DFT results

r²SCAN+U predicts that CoAlBO4 (space group Imma) has a mass per unit volume of 4.77 g/cm^3 and a signed distance to the hull of all other phases (positive above) of 292 meV/atom. r2SCAN gives NpF$_{5}$ (space group I4/m) a calculated E$_{g}$^dir of 1.49 eV. r²SCAN+rVV10 predicts that MoNb$_{8}$Se (space group C2/m) has a calculated energy gap of 0.00 eV. r2SCAN gives AlAuEu (space group Pnma) a ΔH$_{f}$ of -0.73 eV atom⁻¹. PET-OMATPES scaled to r²SCAN, in a cluster expansion on structures that the potential relaxed and DFT didn't predicts that FeNiBa$_{2}$O$_{6}$ (space group R$\bar{3}$m) (pair: Fe Ni) (remark: or higher) has an onset temperature of the fully disordered phase (DFT-scaled ML-potential cluster expansion) of 4000 K. r2SCAN predicts that MgK$_{2}$Si (space group Cmcm) has a volume per atom of 34.5 Å³/atom. When CoCl2(H2O)2 (monoclinic, C2/m) is measured, the density is 2.477 g/cm³. r2SCAN gives CoCl$_{2}$·2H$_{2}$O (space group C2/m) a mass per unit volume of 2.66 g/cm^3, a signed distance to the hull of all other phases (positive above) of 26 meV/atom and a cohesive energy of 3.51 eV atom⁻¹. r2SCAN gives Bi$_{2}$AcLi$_{2}$K (space group P$\bar{3}$m1) a modulus of elasticity in shear of 20.3 GPa and a Young's modulus of 47 GPa. Experimentally, CrSi2 (P6222) has a bulk modulus of 172 GPa (single crystal). r2SCAN gives CrSi$_{2}$ (space group Cccm) (non-spin-polarized) a B$_{0}$ of 216 GPa. r2SCAN predicts that AuMgSc (space group P$\bar{6}$2m) has a magnetization M of 0.00 μB per atom. r2SCAN predicts that BeSiN$_{2}$ (space group Pmc2$_{1}$) has a ΔH$_{f}$ of -1.40 eV atom⁻¹. r²SCAN+U gives Na2NiMnO4 (space group P2/c) (remark: the magnetic order is undecided) a largest atomic magnetic moment of 2.67 Bohr magnetons, a μ_0M_s of 0.14 T and an energy of the lowest non-ferromagnetic order relative to the ferromagnetic state of -20 meV per magnetic atom. Experimentally, CrLiGe2O6 (P21/c) has a volume of 10.79 Å³/atom (295 K, diffraction). r²SCAN+U predicts that CrLiGe$_{2}$O$_{6}$ (space group C2/c) has a volume per atom of 10.6 Å³/atom. HSE06 predicts that NaFePO5 (space group P1) has a magnetization M of 0.00 μB per atom. PBEsol, harmonic gives BiAuK$_{2}$Cs$_{2}$ (space group P$\bar{6}$m2) a lowest Γ-point optical phonon frequency (PBEsol, negative if imaginary) of 22 cm-1, a highest Γ-point phonon frequency without LO-TO splitting (PBEsol) of 127 cm-1, a PBEsol frequency of the softest cell-doubling mode (negative values denote imaginary modes) of -18 cm-1, a most negative imaginary-mode wavenumber calculated with the PBEsol functional (0 if none) of -18 cm-1 and a PBEsol highest phonon frequency ω$_{max}$ of 130 cm-1. r2SCAN gives NiMnNdGe$_{2}$ (space group P4/nmm) a volume per atom of 17.8 Å³/atom. r²SCAN+rVV10 predicts that N$_{2}$H$_{8}$CoCl$_{6}$ (space group I4/m) has a magnetization M of 0.00 μB per atom. r2SCAN gives SnPd$_{2}$Gd$_{2}$ (space group P4/mbm) a magnetization M of 0.00 μB per atom. r²SCAN+U predicts that Cr$_{3}$Fe$_{2}$LiO$_{8}$ (space group R3m) has a calculated energy gap of 1.83 eV. r2SCAN predicts that Ga$_{2}$Ni$_{2}$Y (space group I4/mmm) has a volume per atom of 16.1 Å³/atom. r²SCAN+rVV10 gives Cs$_{2}$S$_{2}$ (space group Immm) a ΔH$_{f}$ of -1.15 eV atom⁻¹. r2SCAN predicts that IrCaLi (space group Pnma) has a magnetization M of 0.00 μB per atom. r²SCAN+D4 gives BiSiTe$_{3}$ (space group R$\bar{3}$) a mass per unit volume of 6.05 g/cm^3 and a signed distance to the hull of all other phases (positive above) of -52 meV/atom. HSE06 gives Co$_{2}$As$_{3}$S$_{3}$ (space group R3) a calculated E$_{g}$^dir of 1.42 eV. HSE06 predicts that MgBeO2 (space group Pna21) has a volume per atom of 9.0 Å³/atom. HSE06 predicts that CsSnBi (space group P63mc) has a calculated E$_{g}$^dir of 0.34 eV, a mass per unit volume of 5.80 g/cm^3 and a signed distance to the hull of all other phases (positive above) of 10 meV/atom. HSE06 predicts that CuLuTe$_{2}$ (space group P3m1) has a calculated E$_{g}$^dir of 2.14 eV. r2SCAN predicts that L21 SnNi$_{2}$Sc has a mass per unit volume of 7.80 g/cm^3, a cohesive energy of 4.68 eV atom⁻¹ and a DOS at E$_{F}$ of 0.57 per eV per atom. PBE predicts that Ir$_{3}$Hf$_{5}$ (space group P6$_{3}$/mcm) has a mass per unit volume of 15.98 g/cm^3, a signed distance to the hull of all other phases (positive above) of 14 meV/atom, a cohesive energy of 7.53 eV atom⁻¹ and a DOS at E$_{F}$ of 1.00 per eV per atom. r2SCAN predicts that LaSr$_{2}$NaSe$_{4}$ (space group I4/mmm) has a mass per unit volume of 4.56 g/cm^3 and a cohesive energy of 4.53 eV atom⁻¹. PBEsol+U+V gives Cr(OH)2 (space group C2/m) (element: Cr) an average U value from linear response theory of 6.92 eV, a linear-response inter-site V averaged over the ligands of 1.02 eV and a d character of the VBM (PBEsol+U+V) of 52 %. r2SCAN gives Pd3H2 (space group P-3m1) a ΔH$_{f}$ of -0.06 eV atom⁻¹.